Calculated properties

When MgGeN2 [P3m1] (-1.6% uniaxial strain along [0001]) is calculated with PW91, the volume is 12.5 Å³/atom.
We ran r2SCAN meta-GGA on Mo2N [R-3m] and found that its density of states within about 0.2 eV of the Fermi level is 0.540 states/eV per atom and its mean Fermi velocity is 4.069 10⁵ m/s.
When Sn3SSeTe [Imm2] is calculated with PET-OMat-S (machine-learned potential), the volume is 28.8 Å³/atom.
When alpha-lithium metagallate (ε_[11-20] = +1.2%, uniaxial) is calculated with MACE-MPA-0+D3(BJ) (machine-learned potential), the volume is 8.8 Å³/atom. In the lab, unstrained LiGaO2 (Pna21) shows a volume of 10.75 Å³/atom (diffraction).